How well do first-principles methods describe LaPO4 (P21/c)?

### Band gap
| source | value | notes |
|---|---|---|
| AM05 | 4.75 eV | calculated |
| mBJ, on the r2SCAN structure | 4.57 eV | calculated |
| HSE06 | 7.49 eV | calculated |
| DD-r2SCANH with spin-orbit coupling, on the r2SCAN structure | 9.20 eV | calculated |
| r²SCAN | 5.37 eV | calculated |
| r2SCAN+D4 | 5.44 eV | calculated |
| PBE+D3 | 4.70 eV | calculated |
| r2SCAN with spin-orbit coupling, on the r2SCAN structure | 5.34 eV | calculated |
| mTASK, on the r2SCAN structure | 6.20 eV | calculated |
| PBE0 | 8.27 eV | calculated |
| optB86b-vdW | 4.70 eV | calculated |
| vdW-DF-cx | 4.77 eV | calculated |
| PBEsol | 4.83 eV | calculated |
| r2SCANh, on the r2SCAN structure | 6.84 eV | calculated |
| measured | 8.7 eV | - |
| measured | 8.0 eV | optical gap, host exciton creation energy near 10 K |

### Shear modulus
| source | value | notes |
|---|---|---|
| B3LYP | 49.8 GPa | calculated |
| BLYP | 44.1 GPa | calculated |
| MS2 | 51.3 GPa | calculated |
| LDA | 57.5 GPa | calculated |
| r2SCAN+rVV10 | 56 GPa | calculated |
| rVV10 | 51.5 GPa | calculated |
| PBE0 | 52.7 GPa | calculated |
| PBEsol | 52.4 GPa | calculated |
| rev-vdW-DF2 | 52.6 GPa | calculated |
| HSE06 | 52.2 GPa | calculated |
| r²SCAN | 53.5 GPa | calculated |
| RPBE | 39.3 GPa | calculated |
| PBE | 46.6 GPa | calculated |
| optB88-vdW | 52.4 GPa | calculated |
| measured | 58 GPa | polycrystal |

### Lattice thermal conductivity at 300 K
| source | value | notes |
|---|---|---|
| Boltzmann equation in the hybrid HSE06, by the Boltzmann equation in HSE06 | 2.94 W/(m K) | calculated |
| r²SCAN | 3.5 W/(m K) | calculated |
| Boltzmann equation in r2SCAN | 3.42 W/(m K) | calculated |
| measured | 3.61 W/(m K) | thermal conductivity, polycrystal, 298 K, from thermal diffusivity |

### Poisson's ratio
| source | value | notes |
|---|---|---|
| MS2 | 0.303 | calculated |
| r²SCAN | 0.3 | calculated |
| vdW-DF-cx | 0.298 | calculated |
| r2SCAN0 | 0.297 | calculated |
| PBE0 | 0.297 | calculated |
| PBE | 0.301 | calculated |
| PBEsol | 0.301 | calculated |
| r2SCAN+D3 | 0.3 | calculated |
| AM05 | 0.298 | calculated |
| vdW-DF3-opt2 | 0.299 | calculated |
| HSEsol | 0.297 | calculated |
| r2SCAN+D4 | 0.3 | calculated |
| HSE06 | 0.297 | calculated |
| LDA | 0.303 | calculated |
| measured | 0.28 | monazite |

### Highest zone-center phonon (calculated without LO-TO splitting)
| source | value | notes |
|---|---|---|
| HSE06 | 1104 cm⁻¹ | calculated |
| r²SCAN | 1085 cm⁻¹ | calculated |
| measured | 1092 cm⁻¹ | powder, 295 K, infrared absorption |

### Density
| source | value | notes |
|---|---|---|
| r²SCAN | 5.03 g/cm³ | calculated |
| r2SCAN+rVV10 | 5.1 g/cm³ | calculated |
| HSE06 | 5.03 g/cm³ | calculated |
| measured | 5.08 g/cm³ | monazite, calculated from cell |

### Thermal expansion at 300 K
| source | value | notes |
|---|---|---|
| r²SCAN | 7.8 10⁻⁶/K | calculated |
| measured | 10 10⁻⁶/K | polycrystal, 293 to 1273 K |
| measured | 10.5 10⁻⁶/K | monazite |

### Bulk modulus
| source | value | notes |
|---|---|---|
| RPBE, Reuss's bound, as under hydrostatic pressure | 80.3 GPa | calculated |
| PBEsol | 114 GPa | calculated |
| r²SCAN | 116 GPa | calculated |
| r2SCANh | 118 GPa | calculated |
| PET-MAD, Reuss's bound at 300 K, on a structure that the potential relaxed and DFT didn't | 102 GPa | calculated |
| HSE06 | 111 GPa | calculated |
| B3LYP | 106 GPa | calculated |
| RPBE | 85.9 GPa | calculated |
| HSE06, Reuss's bound, as under hydrostatic pressure | 108 GPa | calculated |
| PBE0 | 112 GPa | calculated |
| rVV10 | 113 GPa | calculated |
| PBE | 102 GPa | calculated |
| r2SCAN, Reuss's bound at 300 K | 107 GPa | calculated |
| LDA | 127 GPa | calculated |
| measured | 99 GPa | monazite |
| measured | 125 GPa | single crystal, high-pressure single-crystal X-ray diffraction |
| measured | 117 GPa | polycrystal |

### Young's modulus
| source | value | notes |
|---|---|---|
| vdW-DF-cx | 139 GPa | calculated |
| vdW-DF2 | 124 GPa | calculated |
| MS2 | 134 GPa | calculated |
| HSE06 | 135 GPa | calculated |
| LAK | 134 GPa | calculated |
| LDA | 150 GPa | calculated |
| BLYP | 115 GPa | calculated |
| PBE | 121 GPa | calculated |
| vdW-DF3-opt2 | 139 GPa | calculated |
| revPBE+D3 | 131 GPa | calculated |
| AM05 | 130 GPa | calculated |
| r²SCAN | 139 GPa | calculated |
| PBEsol | 136 GPa | calculated |
| r2SCAN+rVV10 | 145 GPa | calculated |
| measured | 133 GPa | polycrystal |
| measured | 140 GPa | monazite |

### Volume
| source | value | notes |
|---|---|---|
| r2SCAN0 | 12.69 Å³/atom | calculated |
| PBE | 13.17 Å³/atom | calculated |
| PBEsol | 12.65 Å³/atom | calculated |
| HSE06 | 12.87 Å³/atom | calculated |
| BLYP | 13.63 Å³/atom | calculated |
| r2SCAN+D3 | 12.72 Å³/atom | calculated |
| LDA | 12.26 Å³/atom | calculated |
| PET-OMat (a learned potential that was trained on PBE), at its own relaxed structure and not DFT's | 13.13 Å³/atom | calculated |
| r²SCAN | 12.86 Å³/atom | calculated |
| HSEsol | 12.51 Å³/atom | calculated |
| PET-MAD (a learned potential that was trained on r2SCAN), at its own relaxed structure and not DFT's | 12.83 Å³/atom | calculated |
| PBE0 | 12.86 Å³/atom | calculated |
| LAK | 13.1 Å³/atom | calculated |
| PET-OMATPES (a learned potential that was trained on r2SCAN), at its own relaxed structure and not DFT's | 12.78 Å³/atom | calculated |
| measured | 12.66 Å³/atom | diffraction |
| measured | 12.74 Å³/atom | diffraction |
| measured | 12.79 Å³/atom | diffraction |